First-principles data

Formula, Space group, System, Theory, Remark, Result, measured
FeYAsS, P4/nmm, spins ferromagnetic, DFT-PBE, -, volume 19.8 Å³ per atom, -
YIn2AlO6, R3, +0.8% uniaxial strain along [0001], AM05, -, computed band gap 2.38 eV, -
ReMoTe4, Pm, -, SevenNet-l3i5 (machine-learned potential), doubtful: it includes the strain energy of another functional's geometry, formation energy -0.17 eV per atom, -
AuPb2Sn2, Ccc2, "+2% biaxial strain in the (001) plane, other dimensions held", DFT (r2SCAN), -, "density of states within about 0.2 eV of the Fermi level 0.525 states/eV per atom; energy relative to the unstrained cell 6.780 meV/atom; mean in-plane stress, positive in tension 1.846 GPa", -
HfTiS2Se2, -, 2D form, DFT (r2SCAN), -, lattice constant a 3.614 Å; lattice constant b 6.246 Å; mean distance to the nearest neighbour 2.504 Å; height between the outermost atoms 3.111 Å; shortest distance from Ti to its first shell of neighbours 2.448 Å; longest distance from Ti to its first shell of neighbours 2.574 Å, -
Al4Sb3As, P-43m, -, mBJ, -, electron effective mass 0.21 electron masses, -
BaMg2Bi2, P-3m1, -3% (0001) biaxial strain, PET-OMAD-S+D3(BJ) (machine-learned potential), -, volume 30.6 Å³ per atom, unstrained BaMg2Bi2 (P-3m1): volume 33.63 Å³/atom (diffraction)
HfSiO4, C2, -, PBE0, -, computed band gap 6.92 eV, HfSiO4 (amorphous): band gap 6.0 eV
Mn2InO4, Fd-3m, -, PBE+U, -, largest spin moment on one atom 4.370 μB, -
Pd2Si, I4/mmm, -, DFT-PBE, -, bulk modulus 159 GPa, -
BaCuSeF, P4/nmm, -, PET-MAD-S 1.6 (machine-learned potential), -, volume 20.4 Å³ per atom, -
Sc4Al3N7, R-3m, -, PET-MAD-S 1.6 (machine-learned potential), -, volume 10.0 Å³ per atom, -